Calculated properties

Task: estimate the SevenNet-l3i5 (machine-learned potential) result for SrAg2 (C2/m).
Answer: volume 26.6 Å³/atom
Measurements on SrAg2 (Imma) find a volume of 25.57 Å³/atom (diffraction).